Simulation summary

When cubic AlRu (P213) is calculated with r2SCAN+SOC, the volume is 13.8 Å³/atom. Measurements on AlRu (Pm-3m) find a volume of 13.39 Å³/atom (diffraction).
We ran PET-OMat-S (machine-learned potential) on Ca2BeN2 (I4/mmm) and found that its volume is 14.7 Å³/atom.
When rhombohedral PbSn4Si3 (R3m) is calculated with optB88-vdW, the density of states within about 0.2 eV of the Fermi level is 0.141 states/eV per atom.
When ZnSe (uniaxially strained by +1.5% along [111]) is calculated with HSE06 hybrid DFT, the calculated smallest direct gap is 2.357 eV. Experimentally, unstrained ZnSe (F-43m) has a band gap of 2.8 eV (bulk).
We ran r2SCAN meta-GGA on triclinic BiGaSSe3 (P1) and found that its lowest optical phonon at the zone centre (negative if imaginary) is 60.55 cm⁻¹.
When tetragonal Li5PTe (P4/mmm) is calculated with SCAN, the energy of formation is -0.87 eV/atom.
We ran HSE06+D3 on monoclinic GeIBr2 (C2/m) (at 2 GPa) and found that its lattice constant a is 6.740 Å, its lattice constant b is 11.21 Å, its lattice constant c is 7.588 Å, its density is 4.435 g/cm³, its mean distance to the nearest neighbour is 2.333 Å and its shortest distance from I to its first shell of neighbours is 2.475 Å.
We ran HSE06+D3(BJ) on AuF2 (Cmce) and found that its volume is 16.1 Å³/atom.
When orthorhombic Zn3BaO4 (Cmmm) is calculated with optB86b-vdW (remark: doubtful: it includes the strain energy of another functional's geometry), the energy of formation is -1.67 eV/atom.
We ran HSE06 hybrid DFT on rhombohedral B4AlP3As2 (R3m) and found that its calculated band gap is 0.80 eV.
We ran DFT-LDA on tetragonal Al4NAs2P (I-4) and found that its energy of formation is -0.72 eV/atom.
We ran HLE16 on monoclinic FeLiO2 (P2/c) and found that its largest spin moment on one atom is 3.906 μB. Experimentally, FeLiO2 (tetragonal, I41/amd) has an ordered moment of 4.5 μB (for Fe, 77 K).